DFT results

NiCoIn (P6_3/mmc, No. 194), at 12 GPa | MACE-MPA-0 (machine-learned potential) | V/N: 13 A^3/atom
MgPbN2 (P3m1, No. 156), at 12 GPa | PBEsol | V/N: 14 A^3/atom
Si5C4Ge (Imm2, No. 44), -1.5% biaxial strain in the (001) plane | PET-OMat-S (machine-learned potential) | V/N: 12 A^3/atom
TiO2 (C2221) | rigid-ion Morse (force field) | V/N: 23 A^3/atom; vs measured: TiO2 (P42/mnm): volume = 10.41 Å³/atom (diffraction)
lithium fluoroborate (LiBF4) (P-43m, No. 215) | PET-MAD-S 1.6 (machine-learned potential) | V/N: 10 A^3/atom; vs measured: LiBF4 (P3121): volume = 12.67 Å³/atom (200 K, diffraction)
ZrPtS2Se2 (Pm, No. 6) | r²SCAN+D3(BJ) | V/N: 22 A^3/atom
SnSi7C8 (R3m, No. 160) | SevenNet-l3i5 (machine-learned potential) | V/N: 11 A^3/atom
LaTaO2Se2 (R-3m) | PBEsol | V/N: 18 A^3/atom
Bi4SbO4I (C2/m, No. 12) | PBEsol | V/N: 20 A^3/atom
In2Al5Sb7 (I-4m2, No. 119) | PBEsol | V/N: 31 A^3/atom
BaCaTi2O6 (P4/mmm, No. 123) | PET-MAD-S 1.6+D3(BJ) (machine-learned potential) | V/N: 12 A^3/atom
AuSbS2 (P3m1, No. 156) | PBEsol | V/N: 25 A^3/atom
CSi7 (Cm), -0.75% biaxial strain in the (001) plane | Tersoff (force field) | V/N: 17 A^3/atom
CsRbH2 (P4/mmm, No. 123) | PET-OMAD-S (machine-learned potential) | V/N: 29 A^3/atom
Ti2SiGe3 (C222, No. 21), -2% biaxial strain in the (001) plane | PBEsol | V/N: 15 A^3/atom
Zr2Ag (I4/mmm, No. 139), at 1.5 GPa | EAM (force field) (remark: doubtful: it relaxed to a cell whose proportions differ from the given one's by over 8%) | V/N: 21 A^3/atom; vs measured: Zr2Ag (I4/mmm) at ambient pressure: volume = 21.08 Å³/atom (diffraction)
AgIn (P-6m2, No. 187), +3% biaxial strain in the (0001) plane | r²SCAN+rVV10 | V/N: 21 A^3/atom
rutile manganese difluoride | r2SCAN | V/N: 13 A^3/atom; vs measured: volume = 13.11 Å³/atom (diffraction)
SnSiO4 (Cmmm), -0.5% biaxial strain in the (010) plane | SevenNet-l3i5 (machine-learned potential) | V/N: 10 A^3/atom
CoPt (Pm-3m, No. 221) | PBE | V/N: 14 A^3/atom; vs measured: CoPt (P4/mmm): volume = 13.34 Å³/atom (diffraction)
Pb2TiSnO6 (Pmm2, No. 25), +2.4% biaxial strain in the (001) plane | SevenNet-0 (machine-learned potential) | V/N: 14 A^3/atom
W3MoS4Se4 (Cm, No. 8) | GFN1-xTB (tight binding) | V/N: 18 A^3/atom
RuCoSi4 (R-3m, No. 166), at 3 GPa | MACE-MPA-0 (machine-learned potential) (remark: doubtful: it relaxed to a cell whose proportions differ from the given one's by over 8%) | V/N: 14 A^3/atom
AuMn2NiO4 (Pmmm, No. 47) | LDA | V/N: 10 A^3/atom
epsilon-titanium dihydride (I4/mmm, No. 139), -1.6% biaxial strain in the (001) plane | r2SCAN | V/N: 7 A^3/atom; vs measured: unstrained TiH2 (I4/mmm): volume = 7.25 Å³/atom (diffraction)
TaNbO5 (P2/m) | SevenNet-l3i5 (machine-learned potential) | V/N: 18 A^3/atom
HfTi3Si8 (Imm2) | MACE-MPA-0 (machine-learned potential) | V/N: 15 A^3/atom
In2Ga2P3As (R3m, No. 160) | PBEsol | V/N: 23 A^3/atom
Cu3PdN (Pm-3m, No. 221) | r2SCAN | V/N: 11 A^3/atom
TiSiC2 (P3m1, No. 156), -2% biaxial strain in the (0001) plane | r2SCAN | V/N: 11 A^3/atom
rhombohedral bismuth triselenide (R-3m, No. 166), +0.8% biaxial strain in the (0001) plane | PBE+D3(BJ) | V/N: 28 A^3/atom; vs measured: unstrained Bi2Se3 (R-3m): volume = 28.38 Å³/atom (diffraction)
Sn5Ge3O8 (Cm, No. 8) | rVV10 | V/N: 17 A^3/atom